We ran HSE06 on K8Sb2Se in Immm and found that its calculated bandgap is 1.13 eV.
We ran HSE06 on SrBi6V4O20 in P-1 and found that its calculated bandgap is 4.04 eV.
When CsKCdH4 in Cmcm is calculated with HSE06, the calculated bandgap is 3.75 eV.
We ran HSE06 on C7H4ONBr in P2_1 and found that its calculated bandgap is 3.50 eV.
We ran HSE06 on K2VBr5 in C2 and found that its calculated bandgap is 3.13 eV.
Experiment gives LiCaMgSiN3 (C2/m) a band gap of 4.6 eV (powder, doped, UV/vis reflectance edge). When LiCaMgSiN3 in C2/m is calculated with HSE06, the calculated bandgap is 4.19 eV.
When KYMo2O8 in P-3m1 is calculated with HSE06, the calculated bandgap is 5.55 eV.
When Tl2RaS2 in R-3m is calculated with HSE06, the calculated bandgap is 2.30 eV.
When KNa2MnS4 in I-42m is calculated with HSE06, the calculated bandgap is 1.79 eV.
When AgCoF5 in C2/m is calculated with r2SCAN+U, the calculated bandgap is 1.01 eV.
When KCoFe(PO4)2 in P2_1/c is calculated with r2SCAN+U, the calculated bandgap is 2.16 eV.
We ran HSE06 on RbKAgAs in P2_1/m and found that its calculated bandgap is 1.82 eV.